First-principles data

crystal  symmetry  case  experiment  functional  remark  local spin moment on Cu [Bohr magnetons]
monoclinic Ba2CuTeO6  No. 12  on the r2SCAN structure  -  PBEsol with its own U and V  -  0.70
Tl-2212 (Tl2Ba2CaCu2O8)  -  -  -  BLYP  -  0.00
tetragonal Cu4O3  No. 141  -  ordered moment 0.46 μB (single crystal, for Cu, single-crystal neutron diffraction)  HSE06  -  0.71
orthorhombic BaEr2CuO5  No. 62  -  -  revPBE  4f moments left out  0.54
tetragonal Ba2Cu3O4Cl2  No. 139  -  ordered moment 0.58 μB (for Cu, 5 K, neutron powder diffraction)  revTPSS  -  0.50
CuAs2O4  P42/mbc  -  -  r2SCAN+D3  -  0.69
orthorhombic Cs2CuCl4  No. 62  -  -  PBE0  -  0.68
Rb2CuCl4  Cmce  -  -  PBE0  -  0.66
monoclinic BaCuB2O5  No. 5  -  -  r2SCAN+D3  -  0.67
CuCd(SeO3)2  P21/c  -  -  revPBE+D3  -  0.61
orthorhombic Ca2CuO3  No. 71  -  ordered moment 0.09 μB (quasi one-dimensional corner-sharing Cu-O chain structure, single crystal, for Cu, zero-field muon spin relaxation)  r2SCAN+D3  -  0.48
Y-211 (BaY2CuO5)  -  -  ordered moment 0.55 μB (orthorhombic Pnma, for Cu, neutron diffraction)  r2SCAN+rVV10  -  0.63
tetragonal CuB2O4  No. 122  -  -  r2SCANh  -  0.74
LiCuVO4  Imma  -  ordered moment 0.31 μB (orthorhombically distorted inverse spinel, single crystal, for Cu, elastic neutron diffraction)  r2SCAN+rVV10  -  0.67
tetragonal Sr2CuO2Cl2  No. 139  -  ordered moment 0.34 μB (for Cu, neutron scattering)  PBE+D3  -  0.00
CuSO4  Pnma  -  ordered moment 0.83 μB (for Cu, 4.2 K)  r2SCAN0  -  0.83
tetragonal BaNd2CuO5  No. 127  -  -  LDA  4f moments left out  0.53
T′-Nd2CuO4  I4/mmm  -  ordered moment 0.46 μB (for Cu, neutron scattering)  r2SCAN+D3  4f moments left out  0.48
triclinic CuWO4  -  -  ordered moment 0.67 μB (for Cu)  LDA  -  0.49
tolbachite (CuCl2)  C2/m  -  ordered moment 0.5 μB (for Cu, at 2 K, by neutron diffraction, on a powder)  r2SCAN+rVV10  -  0.57
tetragonal KCuF3  No. 140  -  ordered moment 0.49 μB (for Cu, neutron diffraction)  r2SCANh  -  0.79
monoclinic CuO  C2/c  -  ordered moment 0.68 μB (monoclinic tenorite, AF1 collinear AFM phase, for Cu, neutron diffraction)  vdW-DF-cx  -  0.00